DFT results

Calculations on As substituting for P in Cs2PtP2 (space group C2/c) (1 in 12) with PBE0 yield a calculated largest gap near E$_F$ of 2.127 eV and a calculated energy separation between the highest filled and lowest empty states of 2.127 eV. Calculations on AlCuSSe (space group I2$_1$2$_1$2$_1$, no. 24) with MS0 yield a calculated largest gap near E$_F$ of 1.873 eV and a calculated energy separation between the highest filled and lowest empty states of 1.873 eV. With HISS, we obtain for a lead atom occupying a lithium lattice site ($\mathrm{Pb_{Li}}$) (site 1 of 2) in Li$_2$S$_4$SnZn (space group Pc, no. 7) (1 in 8) a calculated largest gap near E$_F$ of 1.719 eV, a calculated energy separation between the highest filled and lowest empty states of 0.951 eV, a total spin magnetic moment of the cell of 1 Bohr magnetons and a largest local spin magnetic moment μ$_{spin}$ of 0.189 Bohr magnetons. In the lab, undoped Li2S4SnZn (Pc) shows a band gap of 2.87 eV (powder, diffuse reflectance). Calculations on Ge$_3$S$_2$Se$_2$Sn (space group Cm, no. 8) with r2SCAN meta-GGA yield a calculated largest gap near E$_F$ of 1.133 eV and a calculated energy separation between the highest filled and lowest empty states of 1.133 eV. With PBE0, we obtain for a palladium atom occupying a zinc lattice site ($\mathrm{Pd_{Zn}}$) in perovskite GeO$_3$Zn (space group Pnma, no. 62) (1 in 8) a calculated largest gap near E$_F$ of 3.432 eV, a calculated energy separation between the highest filled and lowest empty states of 3.432 eV, a total spin magnetic moment of the cell of 2 Bohr magnetons and a largest local spin magnetic moment μ$_{spin}$ of 1.373 Bohr magnetons. With r2SCAN+D3(BJ), we obtain for AsGaIn$_4$P$_4$ (space group I$\bar{4}$m2, no. 119) a calculated largest gap near E$_F$ of 0.955 eV and a calculated energy separation between the highest filled and lowest empty states of 0.955 eV. With AM05, we obtain for Al$_2$B$_5$N$_7$ (space group R3m, no. 160) a calculated largest gap near E$_F$ of 2.881 eV and a calculated energy separation between the highest filled and lowest empty states of 2.881 eV. Calculations on a neutral gallium vacancy ($\mathrm{V_{Ga}}$) (site 6 of 7) in As$_3$Ga$_7$P$_3$Sb (space group Cm, no. 8) (42-atom cell) with TM (remark: doubtful) yield a calculated largest gap near E$_F$ of 0.246 eV.